Computed values

Compound; Space group; Functional; Volume per atom [Å³ per atom]; experiment
rock-salt GeS; Fm3̄m; PET-MAD-S 1.6 (machine-learned potential); 19.9; GeS (Pnma): volume 20.54 Å³/atom (diffraction)